First-principles data

Li7Mo4N8 in R-3m by r²SCAN -> formation enthalpy -0.78 eV/atom
CsVO3 in Pbcm by r2SCAN+U -> formation enthalpy -2.44 eV/atom
IrAl2 in P6_422, #181 by GGA-PBE -> formation enthalpy -0.68 eV/atom
RhVO4 in Cmmm by r²SCAN -> formation enthalpy -1.80 eV/atom
LiV2Ru4As in P4/mmm, #123 by r²SCAN -> formation enthalpy -0.30 eV/atom
MgAl2H8 in P-3m1, #164 by r2SCAN+rVV10 -> formation enthalpy -0.08 eV/atom; vs experiment: formation enthalpy = -80.33 kJ/mol (powder, Calvet microcalorimetry)
GdCoSi3 in I4mm, #107 by GGA-PBE -> formation enthalpy -0.68 eV/atom
Cs2PtO3 in Immm, #71 by r²SCAN -> formation enthalpy -1.09 eV/atom
NaCa2SbH2 in Cmcm, #63 by r²SCAN -> formation enthalpy -0.76 eV/atom
U2IrGe2 in C2/m, #12, spin-restricted by r²SCAN -> formation enthalpy -0.42 eV/atom
Gd3HCO2 in R-3m by r²SCAN -> formation enthalpy -2.03 eV/atom
K2CuMnF6 in Fmmm, #69 by r2SCAN+U -> formation enthalpy -2.72 eV/atom